Computed values

r2SCAN run on hexagonal MnNiSb (P6_3mc) finished: net magnetization = 1.4 μ_B/atom; vs experimental value: MnNiSb (half-Heusler, MgAgAs-type C1b, F-43m): saturation moment per atom 1.317 μB (single crystal, 2 K, SQUID-VSM magnetometry)